{"formula": "PtO(OH)", "sg": "Pmn21", "xc": "HSE06 hybrid DFT", "E_f [eV per atom]": -0.5}
{"formula": "tetragonal yttrium niobate", "sg": "I41/a", "xc": "r2SCAN+rVV10", "net spin moment [Bohr magnetons per atom]": 0.0}
{"formula": "HgSr2F6", "sg": "Immm", "xc": "an optimally tuned hybrid (PBE-based, with a spin-orbit correction)", "min. direct gap minus Eg (optimally tuned hybrid DFT) [eV]": 0.03}
{"formula": "Na2Au", "sg": "I4/mcm", "xc": "r2SCAN meta-GGA", "E_f [eV per atom]": -0.3}
{"formula": "Al2Fe3", "sg": "R-3m", "xc": "r2SCAN meta-GGA", "volume per atom [Å^3/atom]": 12}
{"formula": "UB", "sg": "C2/m", "xc": "r2SCAN meta-GGA", "volume per atom [Å^3/atom]": 13}
{"formula": "Ac2AgO4", "sg": "I4/mmm", "xc": "r2SCAN meta-GGA", "volume per atom [Å^3/atom]": 17}
{"formula": "AgNa3S2", "sg": "Ibam", "xc": "DFT (PBE)", "volume per atom [Å^3/atom]": 24, "experiment": "volume 23.06 Å³/atom (diffraction)"}